PBE run on c-zirconium(IV) nitride (remark: without LO-TO splitting) finished: top zone-centre optical mode = 644 1/cm
PBE+rVV10L run on B2 nickel monoaluminide (Pm3̄m) (remark: doubtful: differences from other cells or methods may come from unequal k-meshes, smearings or other settings; without LO-TO splitting) finished: top zone-centre optical mode = 295 1/cm
PBEsol run on AuInSb₂ (P3m1) (remark: without LO-TO splitting) finished: top zone-centre optical mode = 170 1/cm
GFN1-xTB (tight binding) run on CaF2-type nickel disilicide, uniaxial strain ∥ [111]: +2%, transverse dimensions constant (remark: without LO-TO splitting) finished: top zone-centre optical mode = 180 1/cm
SevenNet-0 (machine-learned potential) run on YPbPS (P4/mmm), -1.2% biaxial strain in the (001) plane (remark: without LO-TO splitting) finished: top zone-centre optical mode = 212 1/cm
r2SCAN run on WHf (Pm3̄m) (remark: without LO-TO splitting) finished: top zone-centre optical mode = 161 1/cm
SevenNet-0 (machine-learned potential) run on ZrPbSr₂O₆ (Fm3̄m), at 7.5 GPa (remark: without LO-TO splitting) finished: top zone-centre optical mode = 866 1/cm
PBEsol run on cubic SrF2 (Fm-3m), +0.5% biaxial strain in the (110) plane (remark: without LO-TO splitting) finished: top zone-centre optical mode = 283 1/cm; vs measured: unstrained SrF2 (fluorite, Fm-3m): highest zone-centre phonon = 383 cm⁻¹ (300 K)
PBEsol run on Al₂O₃ (alumina) (C2/c) (remark: without LO-TO splitting) finished: top zone-centre optical mode = 871 1/cm; vs measured: Al2O3 (corundum, R-3c): highest zone-centre phonon = 751 cm⁻¹ (ceramic, Raman backscattering)
PBE+D3(BJ) run on 4H-zinc sulfide, (0001) biaxial strain, ε∥ = -2.25%, ε⊥ = 0 (remark: without LO-TO splitting) finished: top zone-centre optical mode = 371 1/cm; vs measured: unstrained ZnS (F-43m): highest zone-centre phonon = 277 cm⁻¹ (Raman scattering at room temperature)
PBEsol run on InGaAlSb3 (Imm2), +2% biaxial strain in the (100) plane (remark: without LO-TO splitting) finished: top zone-centre optical mode = 308 1/cm
PBEsol run on Al₂CuNi (P4/mmm), +2.4% biaxial strain parallel to (001) (remark: without LO-TO splitting) finished: top zone-centre optical mode = 382 1/cm
rev-vdW-DF2 run on Ge₂Si (I4̄m2) (remark: without LO-TO splitting) finished: top zone-centre optical mode = 389 1/cm
PBEsol run on SnHfO3 (Pm-3m), at 12 GPa (remark: without LO-TO splitting) finished: top zone-centre optical mode = 681 1/cm
SevenNet-l3i5 (machine-learned potential) run on NaSbP₂ (Fd3̄m) (remark: without LO-TO splitting) finished: top zone-centre optical mode = 357 1/cm
GFN1-xTB (tight binding) run on ordered In₀.₅Ga₀.₅P (P3m1), -4.5% biaxial strain parallel to (0001) (remark: without LO-TO splitting) finished: top zone-centre optical mode = 395 1/cm; vs measured: unstrained In0.5Ga0.5P (alloy, F-43m): highest zone-centre phonon = 372 cm⁻¹ (infrared transmission)